PET-OMat-S (machine-learned potential) run on NiCu3 (No. 65), +1.2% biaxial strain parallel to (100) finished: cell volume per atom = 12 Å^3/atom
GGA-PBEsol run on ilmenite-type magnesium metagermanate (No. 148) finished: cell volume per atom = 10 Å^3/atom; vs measured: volume 9.67 Å³/atom (diffraction)